Calculated properties

crystal	space group	case	functional	remark	result	experiment
ordered Mg₀.₇₅Cd₀.₂₅S	Pmn2₁, #31	-	HSE06	-	calculated E_g^dir 3.86 eV; crystal density 2.79 g/cc; energy relative to the most stable decomposition products 10 meV/atom	-
PdBr₂	C2/m, #12	-	HSE06	-	calculated E_g 1.7 eV	-
SbTeI	Pnma, #62	-	optB86b-vdW	-	formation energy from the elements -0.2 eV per atom	SbTeI (C2/m): formation enthalpy = -55.9 kJ/mol (at 298 K, by electromotive force measurements)
Co3CrO4(OH)4	P-1	-	r2SCAN+rVV10	-	formation energy from the elements -1.4 eV per atom	-
Cs₃NiCl₅	I4/mcm, #140	compare: mixture	LDA	-	LDA equilibrium volume 30.21 Å^3/atom; formation energy in the local density approximation -1.668 eV per atom	-
MnSbF₈	P-1, #2	-	r2SCAN+U+rVV10	-	formation energy from the elements -2.5 eV per atom	-
CsKSbCl₆	P-1, #2	-	HSEsol	-	calculated E_g 0.9 eV	-
Bi₂Mn₂Te₅	P-3m1, #164	-	r2SCAN+rVV10	-	largest atomic magnetic moment 4.44 μ_B; magnetization 0.00 T; E(lowest non-FM order) − E(FM) -17 meV per magnetic atom	-
Ti2RuPd	Fm-3m	-	PBE	-	mean atomic volume 15 Å^3/atom	-
Cs₂NaCeF₆ elpasolite	-	-	PBE+U	-	high-frequency relative permittivity 2.26; min ω_opt(Γ) 20 1/cm; highest Γ-point phonon frequency including LO–TO splitting 434 1/cm	-
CsYHgSe₃	Cmcm, #63	-	r²SCAN	-	crystal density 5.72 g/cc; energy relative to the most stable decomposition products -6 meV/atom; cohesive energy E_c 3.60 eV per atom	density = 5.954 g/cm³ (orthorhombic, calculated from X-ray cell)
NaCa₃NbN₄	P-1, #2	no spin	PBE	-	mean atomic volume 16 Å^3/atom	-
NbReO₄Br₄	C2, #5	-	r2SCAN+rVV10	-	calculated difference between the minimum direct gap and the fundamental band gap of the freestanding monolayer 0.01 eV; isolated-layer ionization energy IE (work function if metallic) 6.97 eV; ΔE_vac across an isolated layer 0.00 eV; calculated bandgap difference ΔE_g (isolated layer minus bulk crystal) 0.00 eV; net magnetic moment per unit area of a freestanding monolayer 0 μB per nm²	-
Sc₉Ir₄Ge	P6₃/mmc, #194	-	r²SCAN	the magnetic order is undecided	magnetic moment 0.1 μB per atom	-
VIBr	Pna2₁, #33	-	r²SCAN	-	formation energy from the elements -1.0 eV per atom	-
SrMgSe2	R-3m	-	r2SCANh	-	calculated E_g 3.4 eV	-
Mg3SbN	Pm-3m	-	diffusion Monte Carlo on cohesion (with LDA's fixed nodes)	-	DMC cohesive energy 3.14 eV per atom	-
Y3Cu2Ge3	P-62m	-	PBE	-	calculated E_g 0.0 eV	-
Sr₂AuAs	Fm-3m, #225	-	PBE	-	magnetic moment 0.0 μB per atom	-
AcPaO4	C2/c	-	r²SCAN	-	mean atomic volume 15 Å^3/atom	-
Rb₂PtN₂	Immm, #71	-	HSE06	-	calculated E_g^dir 2.05 eV	-
LiVF₃	R3c, #161	-	r2SCAN+U	-	crystal density 3.51 g/cc	-
Gd₃Au₃Bi₄	I-43d, #220	-	r²SCAN	-	crystal density 12.02 g/cc; energy relative to the most stable decomposition products -31 meV/atom; cohesive energy E_c 3.90 eV per atom	-
K₃Al₂F₉	R3m, #160	-	HSE06	-	calculated E_g 9.4 eV	-